HSEsol gives trigonal CsKZrF$_{6}$ (P312, #149) (-3% (10$\bar{1}$0) biaxial strain) a theoretical smallest direct gap of 8.920 eV.

LDA predicts that rhombohedral YScIn$_{2}$N$_{4}$ (R$\bar{3}$m, #166) (under uniaxial strain of +1.6% in the [0001] direction, other dimensions fixed) has a theoretical smallest direct gap of 1.807 eV.

PBE0@PBE gives chalcopyrite MgSnAs$_{2}$ a theoretical smallest direct gap of 1.765 eV.

vdW-DF2 gives tetragonal ordered Ga$_{0.8}$Al$_{0.2}$N (I$\bar{4}$m2, #119) a theoretical smallest direct gap of 1.567 eV. Measurements on Ga0.8Al0.2N (alloy, wurtzite, P63mc) find a band gap of 3.88 eV (film, 295 K, optical transmission).

r2SCAN predicts that monoclinic IrSnS (P2$_{1}$/c, #14) has a theoretical smallest direct gap of 1.062 eV.

vdW-DF predicts that monoclinic Ca$_{2}$SnF$_{8}$ (C2/m, #12) (strained +2.25% in shear between [010] and [001]) has a theoretical smallest direct gap of 3.724 eV.

r²SCAN0 gives rhombohedral Al4C3 (R-3m) a theoretical smallest direct gap of 3.890 eV.

r²SCAN+D4 predicts that BaSr3SbBr5 (Imm2) has a theoretical smallest direct gap of 1.754 eV.

HSE06 gives CsRbThGeS4 (P2/m) a theoretical smallest direct gap of 2.730 eV.

LDA predicts that MgHgS2 (Pmn21) has a theoretical smallest direct gap of 1.311 eV.

B3LYP+SOC predicts that rhombohedral In$_{6}$AlAs$_{7}$ (R3m, #160) (with the lattice vectors of In$_{6}$AlP$_{7}$) has a theoretical smallest direct gap of 1.249 eV.

HSE06 predicts that rhombohedral Ti$_{2}$Pt$_{2}$PbSi (R3m, #160) has a theoretical smallest direct gap of 1.476 eV.

HSE06 gives monoclinic In$_{3}$Ga$_{4}$PAs$_{6}$ (Cm, #8) a theoretical smallest direct gap of 0.872 eV and a hole effective mass (harmonic mean over directions) of 0.125 m₀.

HSE06 predicts that YSc2InN4 (P4/mmm) (+1% biaxial strain in the (001) plane) has a theoretical smallest direct gap of 1.271 eV.

RS-DDH gives tetragonal MgZn$_{2}$Se$_{3}$ (I$\bar{4}$m2, #119) (-3% (001) biaxial strain, out-of-plane dimension fixed) a theoretical smallest direct gap of 3.087 eV.

evGW0@PBEsol predicts that tetragonal ordered Ga$_{0.25}$Al$_{0.75}$Sb (P$\bar{4}$m2, #115) has a theoretical smallest direct gap of 1.592 eV.

PBEsol predicts that orthorhombic ordered BaS$_{0.2}$Se$_{0.8}$ (Immm, #71) (under uniaxial strain of +0.8% in the [010] direction) has a theoretical smallest direct gap of 1.969 eV.

GLLB-SC predicts that monoclinic ordered Hg$_{0.25}$Zn$_{0.5}$Cd$_{0.25}$S$_{0.25}$Se$_{0.75}$ (Cm, #8) has a theoretical smallest direct gap of 1.040 eV.

LDA gives Mg2SSe (I-42d) a theoretical smallest direct gap of 2.878 eV.

HSE06 predicts that rhombohedral SrMgC$_{2}$O$_{6}$ (R$\bar{3}$, #148) (-2% (0001) biaxial strain) has a theoretical smallest direct gap of 7.354 eV.

MN15-L gives Ba2InTaO6 (Fm-3m) a theoretical smallest direct gap of 5.052 eV.

RS-DDH predicts that rhombohedral Be$_{3}$MgSeTe$_{3}$ (R3m, #160) (under uniaxial strain of -2.4% in the [0001] direction, other dimensions fixed) has a theoretical smallest direct gap of 2.710 eV.

HSE06 predicts that trigonal GeSi$_{5}$ (P3m1, #156) (1 GPa) has a theoretical smallest direct gap of 2.242 eV.

HSE06 predicts that hexagonal Ba$_{3}$BPO$_{3}$ (P6$_{3}$/mmc, #194) has a theoretical smallest direct gap of 2.520 eV.